First-principles data

When SnCu₂Pd (#187) is calculated with DFT-PBEsol, the mass density is 8.905 g/cm^3, the nearest-neighbor distance averaged over all atoms is 2.476 Å, the cell parameter a is 3.972 Å, the c-axis length is 4.808 Å and the average Pd-site bond length (6 nearest neighbors) is 2.579 Å.
When rock-salt NaCl (Fm-3m) (+0.75% biaxial strain in the (001) plane) is calculated with DFT-PBEsol, the mass density is 2.197 g/cm^3, the nearest-neighbor distance averaged over all atoms is 2.786 Å, the shortest Cl nearest-neighbour distance is 2.786 Å, the maximum first-shell bond length around chlorine is 2.815 Å and the εzz (z normal to the (001) plane) is -0.299 %. Experimentally, unstrained NaCl (Fm-3m) has a density of 2.16 g/cm³ (300 K).
When Ga (elemental gallium) (#64) (ε_[100] = +1%, uniaxial) is calculated with DFT-PBEsol, the mass density is 6.037 g/cm^3, the nearest-neighbor distance averaged over all atoms is 2.483 Å, the shortest Ga nearest-neighbour distance is 2.483 Å, the maximum first-shell bond length around gallium is 2.796 Å and the mean lateral strain ε_lat is -0.268 %. In experiments on unstrained Ga (face-centred orthorhombic, Cmce), the density is 5.91 g/cm³ (293 K).
When B2 RuHf (#221) is calculated with DFT-PBEsol, the mass density is 14.04 g/cm^3, the nearest-neighbor distance averaged over all atoms is 2.780 Å, the cell parameter a is 3.210 Å and the average Hf-site bond length (8 nearest neighbors) is 2.780 Å. When RuHf (Pm-3m) is measured, a = 3.233 Å (diffraction).
We ran DFT-PBEsol on Li₃As (trilithium arsenide) (#194) and found that its mass density is 2.533 g/cm^3, its nearest-neighbor distance averaged over all atoms is 2.528 Å, its cell parameter a is 4.330 Å, its c-axis length is 7.731 Å and its average As-site bond length (11 nearest neighbors) is 2.684 Å. Experimentally, Li3As (P63/mmc) has a density of 2.42 g/cm³ (hexagonal, calculated from crystal structure) and a = 4.377, c = 7.801 Å (Na3As type).
We ran DFT-PBEsol on zinc-blende GaP (F-43m) (+2.4% biaxial strain in the (001) plane) and found that its mass density is 4.058 g/cm^3, its nearest-neighbor distance averaged over all atoms is 2.375 Å, its shortest Ga nearest-neighbour distance is 2.375 Å, its maximum first-shell bond length around gallium is 2.375 Å and its εzz (z normal to the (001) plane) is -2.264 %. When unstrained GaP (cubic, F-43m) is measured, the density is 4.138 g/cm³ (300 K).
When TiAl3-type Pt₃V is calculated with DFT-PBEsol, the mass density is 18.34 g/cm^3, the nearest-neighbor distance averaged over all atoms is 2.718 Å, the cell parameter a is 3.844 Å, the c-axis length is 7.800 Å and the average Pt-site bond length (12 nearest neighbors) is 2.731 Å. Measurements on it find a = 3.846, c = 7.796 Å.
When ZB gallium monoarsenide (+4.5% (001) biaxial strain) is calculated with DFT-PBEsol, the mass density is 5.057 g/cm^3, the nearest-neighbor distance averaged over all atoms is 2.493 Å, the shortest As nearest-neighbour distance is 2.493 Å, the maximum first-shell bond length around arsenic is 2.493 Å and the εzz (z normal to the (001) plane) is -4.267 %. Experimentally, unstrained GaAs (F-43m) has a density of 5.32 g/cm³ (semi-insulating).
We ran DFT-r2SCAN on CuIrW₂ (#25) and found that its mass density is 18.02 g/cm^3, its nearest-neighbor distance averaged over all atoms is 2.692 Å, its cell parameter a is 2.730 Å, its b-axis lattice constant is 4.386 Å, its c-axis length is 4.797 Å and its average W-site bond length (12 nearest neighbors) is 2.732 Å.
When Ba4Te3S (Pm-3m) is calculated with DFT-PBEsol, the mass density is 5.054 g/cm^3, the nearest-neighbor distance averaged over all atoms is 3.408 Å, the cell parameter a is 6.817 Å, the avg. distance from S to its 6 NNs is 3.408 Å and the avg. distance from Te to its 6 NNs is 3.408 Å.
We ran DFT-PBEsol on Pd₇Li (#225) and found that its mass density is 10.96 g/cm^3, its nearest-neighbor distance averaged over all atoms is 2.721 Å, its cell parameter a is 7.695 Å and its average Pd-site bond length (12 nearest neighbors) is 2.721 Å.
When Cs2SnBr5Cl (I4mm) is calculated with DFT-r2SCAN, the mass density is 4.196 g/cm^3, the nearest-neighbor distance averaged over all atoms is 2.863 Å, the cell parameter a is 7.700 Å, the c-axis length is 10.94 Å, the mean nearest-neighbour (NN) separation for chlorine is 2.465 Å and the mean nearest-neighbour (NN) separation for bromine is 2.628 Å.
We ran DFT-PBEsol on ordered Mg₀.₅Cd₀.₅Te (#8) and found that its mass density is 4.811 g/cm^3, its nearest-neighbor distance averaged over all atoms is 2.793 Å, its cell parameter a is 16.90 Å, its b-axis lattice constant is 4.579 Å, its c-axis length is 7.900 Å and its ∠(a, c) of the conventional cell is 117.7 °.
We ran DFT-PBEsol on B₂AsN (#115) and found that its mass density is 4.855 g/cm^3, its nearest-neighbor distance averaged over all atoms is 1.772 Å, its avg. distance from N to its 4 NNs is 1.703 Å and its avg. distance from As to its 4 NNs is 1.980 Å.
We ran DFT-PBEsol on Si₃NbN₄ (#221) and found that its mass density is 4.936 g/cm^3, its nearest-neighbor distance averaged over all atoms is 2.140 Å, its cell parameter a is 4.281 Å and its average Si-site bond length (6 nearest neighbors) is 2.140 Å.
We ran DFT-PBEsol on SrGe₄ (#139) and found that its mass density is 5.649 g/cm^3, its nearest-neighbor distance averaged over all atoms is 2.776 Å, its cell parameter a is 4.881 Å, its c-axis length is 9.333 Å and its average distance from the Ge site to the atoms in its nearest-neighbour shell is 2.644 Å.
We ran DFT-PBEsol on Si₂P₂O (#36) and found that its mass density is 2.474 g/cm^3, its nearest-neighbor distance averaged over all atoms is 1.889 Å, its cell parameter a is 10.04 Å, its b-axis lattice constant is 6.185 Å, its c-axis length is 5.802 Å and its average P-site bond length (3 nearest neighbors) is 2.244 Å.
When AuInO2 (P63/mmc) is calculated with DFT-PBEsol, the mass density is 9.731 g/cm^3 and the cell parameter a is 3.314 Å.
When ZnK₄AsP (#160) is calculated with DFT-PBEsol, the mass density is 2.256 g/cm^3, the nearest-neighbor distance averaged over all atoms is 2.846 Å, the cell parameter a is 5.634 Å, the c-axis length is 26.33 Å, the mean nearest-neighbour (NN) separation for phosphorus is 2.195 Å and the mean nearest-neighbour (NN) separation for arsenic is 2.293 Å.
We ran DFT-PBEsol on NbWC₂ (#25) and found that its mass density is 11.58 g/cm^3, its nearest-neighbor distance averaged over all atoms is 2.198 Å, its cell parameter a is 2.843 Å, its b-axis lattice constant is 2.955 Å, its c-axis length is 5.137 Å and its average Nb-site bond length (6 nearest neighbors) is 2.251 Å.
We ran DFT-PBEsol on NbHfC₂ (#123) and found that its mass density is 10.60 g/cm^3, its nearest-neighbor distance averaged over all atoms is 2.254 Å, its cell parameter a is 3.204 Å, its c-axis length is 4.507 Å and its average Hf-site bond length (6 nearest neighbors) is 2.261 Å.
When Ca₂As (#139) is calculated with DFT-PBEsol, the mass density is 3.252 g/cm^3, the nearest-neighbor distance averaged over all atoms is 2.979 Å, the cell parameter a is 4.488 Å, the c-axis length is 15.72 Å and the average As-site bond length (9 nearest neighbors) is 3.140 Å. Experiment gives it a = 4.63, c = 15.56 Å (tetragonal).
When Ta4As3P (C2) is calculated with DFT-PBEsol, the mass density is 12.20 g/cm^3, the nearest-neighbor distance averaged over all atoms is 2.560 Å, the cell parameter a is 4.814 Å, the b-axis lattice constant is 11.51 Å, the c-axis length is 4.814 Å and the ∠(a, c) of the conventional cell is 90.21 °.
We ran DFT-PBEsol on Ba₂PI (#166) and found that its mass density is 4.634 g/cm^3, its nearest-neighbor distance averaged over all atoms is 3.283 Å, its cell parameter a is 4.676 Å, its c-axis length is 24.56 Å and its average Ba-site bond length (3 nearest neighbors) is 3.163 Å. Measurements on it find a density of 4.48 g/cm³ (anti-α-NaFeO2 type) and a = 4.68, c = 24.69 Å (anti-α-NaFeO2 type).